DFT results

[PBEsol] Ni [Fm-3m], spins ferromagnetic: DOS near EF (about ±0.4 eV) = 1.527 states/eV per atom, spin polarisation of the electronic states near the Fermi level = -65.61 %, highest spin moment of any atom = 0.628 μB [experiment: Ni (Fm-3m): ordered moment = 0.6 μB (for Ni, reduced to saturation at 0 K)]
[PBEsol] Fe2NiO4 [Fd-3m], pressure: 5 GPa: DOS near EF (about ±0.4 eV) = 0.812 states/eV per atom, spin polarisation of the electronic states near the Fermi level = -83.26 %, highest spin moment of any atom = 1.279 μB [experiment: Fe2NiO4 (inverse spinel, Fd-3m) at ambient pressure: ordered moment = 4.86 μB (for Fe, tetrahedral A site, neutron diffraction)]
[PBE] Ta2Nb5VN8 [P3m1], at 6 GPa: DOS near EF (about ±0.4 eV) = 0.390 states/eV per atom
[vdW-DF-cx] Zr10AlIn6Sn [P-31m]: DOS near EF (about ±0.4 eV) = 0.982 states/eV per atom
[PBE+D3(BJ)] Ag5CuSn6 [P-3m1]: DOS near EF (about ±0.4 eV) = 0.354 states/eV per atom
[PBEsol] Ti5TaAl2C4 [P3m1], +2.4% biaxial strain in the (0001) plane, other dimensions held: DOS near EF (about ±0.4 eV) = 0.322 states/eV per atom, strain-induced change in total energy = 19.16 meV atom⁻¹, mean in-plane normal stress in the tension-positive convention = 9.928 GPa
[LDA] Au2HgSn [P-6m2]: DOS near EF (about ±0.4 eV) = 0.355 states/eV per atom
[vdW-DF] Sb [R-3m] (remark: doubtful): DOS near EF (about ±0.4 eV) = 0.476 states/eV per atom, total energy with respect to the R-3m structure = 4.97 meV atom⁻¹